Simulation summary

PET-MAD-S 1.6 (machine-learned potential) predicts that PbCdTe2 in R-3m ([0001] axis strained uniaxially by +1.2%) has a mean atomic volume of 31.6 Å³ per atom.
DFT (PBE) predicts that hawleyite (cadmium sulphide) has a mean atomic volume of 26.1 Å³ per atom. As measured, it has a volume of 24.81 Å³/atom (diffraction).